Benchmark for IrMn (P4/mmm)

Lattice constant a. In the lab it is 2.726 Å (diffraction). Calculations give 2.596 Å with DFT-LDA and 2.66 Å with DFT (PBEsol).

Volume. Experiment gives 13.53 Å³/atom (diffraction). Calculations give 13.68 Å³/atom with DFT (r2SCAN), 13.3 Å³/atom with PET-OMat-S (machine-learned potential), 12.91 Å³/atom with SCAN, 12.67 Å³/atom with DFT (PBEsol), 13.07 Å³/atom with rMS-RPBEl, 13.65 Å³/atom with MACE-MPA-0 (machine-learned potential), 14.47 Å³/atom with hybrid DFT (HSE06), 13.45 Å³/atom with BEEF-vdW, 12.24 Å³/atom with DFT-LDA, 12.98 Å³/atom with SevenNet-l3i5 (machine-learned potential) and 13.44 Å³/atom with rVV10.

Lattice constant c. In the lab it is 3.643 Å (diffraction). Calculations give 3.576 Å with DFT (PBEsol) and 3.584 Å with DFT-LDA.